| Crystal | Space group | Case | Theory | Remark | Result | expt. |
|---|---|---|---|---|---|---|
| ordered Ga₀.₅Al₀.₅Te₀.₃₇₅Se₀.₁₂₅S₀.₅ | P3m1, No. 156 | - | HSE06+D3 | - | calculated band gap 1.8 eV | - |
| Fe₃Al | I4/mmm, No. 139 | - | OFR2 | - | density of states within about 0.2 eV of the Fermi level 0.822 states/eV per atom; spin polarisation near the Fermi level -51.89 %; largest spin moment on one atom 2.346 μB | Fe3Al (D03, Fm-3m): ordered moment = 1.46 μB (for Fe, Fe1 site) |
| Fe₅Co₂Pt₂Ni | P4mm, No. 99 | - | GGA-PBEsol | - | net moment 1.8 μB/atom | - |
| ScCu₂Al₃ | P6/mmm, No. 191 | in the unit cell of YCu₂Al₃ | PBEsol+U | - | calculated band gap 0.0 eV | - |
| TaMnRhPt | Pmmm | spins 120° spiral | LDA | doubtful | energy relative to the parallel start 55.54 meV per Mn atom | - |
| ordered Ag₂Si₀.₅Ge₀.₅S₃ | Cm, No. 8 | under an applied pressure of 4 GPa | HSE | - | calculated smallest direct gap 2.391 eV | - |
| Si4Ge3Sn | Pmm2 | +3% biaxial strain in the (010) plane | GGA-PBEsol | - | volume 24 Å³/atom | - |
| RuCo₃Ni₂ | Amm2, No. 38 | - | SevenNet-0 (machine-learned potential) | - | bulk modulus 183 GPa | - |
| YHfTaO₆ | P-31c, No. 163 | - | GGA-PBEsol | - | energy of formation -3.4 eV/atom | - |
| SbAl₂NAs₂ | Imm2, No. 44 | in the unit cell of SbGa₂NAs₂ | GGA-PBEsol | - | density of states within about 0.2 eV of the Fermi level 0.305 states/eV per atom | - |
| ZrNbW₄Cr₂N₄ | I4mm, No. 107 | uniaxial strain ∥ [001]: +1.2% | r²SCAN | - | mean transverse strain -0.258 % | - |
| Ni₄CuAgIn₆ | P2/m, No. 10 | - | PET-OMat-S (machine-learned potential) | without LO-TO splitting | top optical phonon 244 cm-1 | - |
| GeAt2 | P63mc | - | HSE | - | mean electron mass 0.19 m_e | - |
| orthorhombic ZnSiN₂ | Pna2₁, No. 33 | +5.4% [100]/[010] shear strain | MACE-MPA-0 (machine-learned potential) | - | energy relative to the unstrained cell 11.84 meV/atom; shear stress 6.604 GPa | - |
| C₁₂H₄I₄O₂S₄ | P-1, No. 2 | - | rVV10 | without LO-TO splitting | top optical phonon 3143 cm-1 | - |
| NiCo₅Ge₃ | P6₃/mcm, No. 193 | - | PBEsol+DMFT | - | largest lasting moment of a d shell in the paramagnet 0.373 μB; largest instantaneous moment of a d shell 1.457 μB; mass enhancement of the quasiparticles 1.611 | - |
| Ta₇Co | I4/mmm, No. 139 | - | PET-OMat-S (machine-learned potential) | - | bulk modulus 189 GPa | - |
| CsLuTe2 | P63/mmc | - | r2SCAN+SOC | - | energy of formation -1.6 eV/atom | - |
| GdCuSTe | R-3m, No. 166 | uniaxial ε_[0001] = +1%, ε_⊥ = 0 | GGA-PBEsol | doubtful | mean electron mass 7.61 m_e | - |
| GaSb | P2/m | - | r²SCAN | - | energy of formation 0.3 eV/atom | GaSb (F-43m): formation enthalpy = -41.9 kJ/mol, or -0.217 eV per atom |
| V2TiReS8 | Pmm2 | - | PBEsol+SOC | - | net moment 0.1 μB/atom | - |
| LiBC | P63/mmc | - | PET-OMAD-S (machine-learned potential) | - | energy of formation -0.4 eV/atom | - |
| WLi₆ | Fm-3m, No. 225 | - | optB88-vdW | doubtful: a missing or small moment may come from starting with too little spin, or none | energy of formation 0.7 eV/atom | - |
| Nb6MoCo5 | Immm | - | r²SCAN | - | lattice constant a 4.401 Å; lattice constant b 6.204 Å; lattice constant c 13.18 Å; density 8.747 g/cm³; mean distance to the nearest neighbour 2.673 Å | - |
| SrIr₂O₆ | P-31m, No. 162 | - | MACE-MPA-0 (machine-learned potential) | without LO-TO splitting | top optical phonon 568 cm-1 | - |
| Ag₆Cu₂Zn | Fmmm, No. 69 | - | GGA-PBEsol | - | calculated band gap 0.0 eV | - |
| YAgAl | Pnma, No. 62 | - | r²SCAN | - | density 5.779 g/cm³; mean distance to the nearest neighbour 2.797 Å; lattice constant a 7.227 Å; lattice constant b 4.558 Å; lattice constant c 7.809 Å; shortest distance from Ag to another atom 2.639 Å | - |
| NpPd2Si2 | I4/mmm | +3.6% biaxial strain in the (110) plane | CHGNet 0.3.0 (machine-learned potential) | not the ground state | energy relative to the unstrained cell 18.89 meV/atom; mean in-plane stress, positive in tension 5.383 GPa | - |
| HfTi₂Ni₄Sb₄ | Ama2, No. 40 | - | MS2 | doubtful: it includes the strain energy of another functional's geometry | energy of formation -0.6 eV/atom | - |
| Cs₃Rb₂CuSbP | R3m, No. 160 | - | GGA-PBEsol | - | mean electron mass 0.21 m_e | - |
| Zr₂TiWSi₄ | Pm, No. 6 | - | r²SCAN | - | shortest distance from W to its first shell of neighbours 2.584 Å; longest distance from W to its first shell of neighbours 2.813 Å | - |
| Ni₃CuAl₂ | P3m1, No. 156 | - | GGA-PBEsol | - | elastic constant C33 335.4 GPa; elastic constant C44 63.66 GPa; Poisson's ratio (Hill average) 0.333; longitudinal speed of sound in a polycrystal 5.961 km/s; transverse speed of sound in a polycrystal 2.980 km/s; elastic Debye temperature 437.7 K | - |